{"formula": "Li4BaP2", "sg": "R-3m", "xc": "mBJ", "reciprocal of the direction-averaged inverse hole effective mass [m_0]": 0.614}
{"formula": "K2Na2GeO4", "sg": "C2/m", "xc": "SCAN", "remark": "doubtful", "reciprocal of the direction-averaged inverse hole effective mass [m_0]": 1.217}
{"formula": "3R-tungsten disulfide", "case": "+2.25% shear strain between [11-20] and [0001]", "xc": "GFN1-xTB (tight binding)", "remark": "doubtful: it relaxed to a cell whose proportions differ from the given one's by over 8%; without LO-TO splitting", "maximum zone-center phonon frequency (no LO-TO splitting) [cm⁻¹]": 445, "expt.": "WS2 (P63/mmc): highest zone-centre phonon 438 cm⁻¹ (at 300 K, by infrared reflectance, on a pressed pellet)"}
{"formula": "ZnSiN2", "sg": "I-42d", "xc": "GGA-PBEsol", "Debye temperature (elastic) [K]": 753.3}
{"formula": "Cs4Au3Ag", "sg": "Pmm2", "xc": "r²SCAN", "length of lattice vector a [Å]": 5.009, "b-axis length [Å]": 5.120, "unit cell dimension c [Å]": 12.80, "ρ_calc [g/cm³]": 6.222, "average nearest-neighbor distance [Å]": 3.249, "mean nearest-neighbour (NN) distance of gold for a coordination number of 2 [Å]": 2.906}
{"formula": "B20 cobalt monosilicide", "sg": "P213", "case": "-1.2% uniaxial strain along [110]", "xc": "PBEsol+DMFT", "calculated energy gap [eV]": 0.0}
{"formula": "wurtzite boron nitride", "case": "-2.4% uniaxial strain along [1-100]", "xc": "GFN1-xTB (tight binding)", "cell volume per atom [Å^3/atom]": 6, "expt.": "unstrained BN (F-43m): volume 5.91 Å³/atom (diffraction)"}
{"formula": "W2Rh", "sg": "Fd-3m", "case": "on the lattice of Cr2Rh", "xc": "v2-sregTM", "D(E) averaged from about 0.2 eV below to about 0.2 eV above EF [states/eV per atom]": 0.506}